Calculated properties

CAM-B3LYP predicts that karrooite (MgTi2O5) (single point on the r2SCAN geometry) has a calculated E_gap of 7.59 eV. When it is measured, the band gap is 3.6 eV (298 K).

B3LYP predicts that rhombohedral lithium calcium osmium oxide LiCa3OsO6 (#167) has a calculated E_gap of 2.90 eV.

r2SCAN+D3 gives tetragonal ZrO2 a calculated E_gap of 4.60 eV. In the lab, it shows a band gap of 5.8 eV (tetragonal).

G0W0@r2SCAN gives chalcopyrite CdGeAs2 (r2SCAN+rVV10 optimized structure) a calculated E_gap of 0.42 eV. Experiment gives it a band gap of 0.57 eV.

DFT-LDA predicts that monoclinic aluminum bromide AlBr3 (#14) has a calculated E_gap of 3.52 eV.

LAK predicts that vacancy-ordered double perovskite Cs2SnBr6 (r2SCAN+rVV10 optimized structure) has a calculated E_gap of 1.98 eV.

HSE predicts that strontianite (SrCO3) has a calculated E_gap of 6.48 eV.

HSE gives half-Heusler TiCoSb a calculated E_gap of 1.44 eV.

HISS predicts that cadmium thiogallate (CdGa2S4) (single point on the r2SCAN geometry) has a calculated E_gap of 3.82 eV. Experiment gives CdGa2S4 (I-4) a band gap of 3.44 eV (single crystal, photoelectric measurements).

an optimally tuned hybrid with spin-orbit coupling predicts that hexagonal B1 Bi3 O9 Te1 (#173) (single point on the r2SCAN geometry) has a calculated E_gap of 4.05 eV.

QSGW with the vertex gives monoclinic Cs1 S2 Sb1 (#14) (r2SCAN+rVV10 optimized structure) a calculated E_gap of 3.29 eV.

MS2 gives cubic perovskite KZnF3 a calculated E_gap of 4.03 eV.

OFR2 predicts that Tl3AsSe3 (R3m) has a calculated E_gap of 0.63 eV. Experimentally, it has a band gap of 1.3 eV.

r2SCAN+D4 predicts that monoclinic zirconium chloride ZrCl4 (#13) has a calculated E_gap of 4.05 eV.

optB88-vdW gives trigonal Ge3 O11 Pb5 (#143) a calculated E_gap of 2.38 eV. Experimentally, it has a band gap of 3.2 eV (single crystal, approximate).

HSE predicts that orthorhombic magnesium boride MgB4 (#62) has a calculated E_gap of 0.70 eV.

r2SCAN, corrected for spin-orbit coupling predicts that orthorhombic cesium cadmium telluride Cs2Cd3Te4 (#72) has a calculated E_gap of 1.95 eV. In the lab, Cs2Cd3Te4 (Ibam) shows a band gap of 2.45 eV (direct).

B3LYP predicts that rhombohedral rubidium terbium selenide RbTbSe2 (#166) (r2SCAN+rVV10 optimized structure) (remark: 4f levels left out) has a calculated E_gap of 3.12 eV.

PBEsol with its own U and V predicts that orthorhombic thallium tantalum sulfide TlTaS3 (#62) (single point on the r2SCAN geometry) has a calculated E_gap of 0.99 eV. Measurements on TlTaS3 (Pnma) find a band gap of 0.78 eV (chain structure of edge-sharing double octahedra, powder, optical measurement).

G0W0@r2SCAN predicts that orthorhombic bismuth tungsten oxide Bi2WO6 (#29) (single point on the r2SCAN geometry) has a calculated E_gap of 3.73 eV.

HSE predicts that orthorhombic cesium lutetium selenide CsLu7Se11 (#64) has a calculated E_gap of 2.40 eV.

HSE predicts that rhombohedral Be2 O4 Si1 (#148) has a calculated E_gap of 7.91 eV. When it is measured, the band gap is 8.5 eV (single crystal, 300 K, estimate from VUV reflection and luminescence excitation spectra).

G0W0@r2SCAN gives Bi2ZnB2O7 (Pba2) (on the r2SCAN structure) a calculated E_gap of 4.34 eV. Measurements on Bi2ZnB2O7 (phase not stated) find a band gap of 3.03 eV.

QSGW with the vertex gives ilmenite NaBiO3 (single point on the r2SCAN geometry) a calculated E_gap of 3.60 eV. Experiment gives NaBiO3 (R-3) a band gap of 2.62 eV.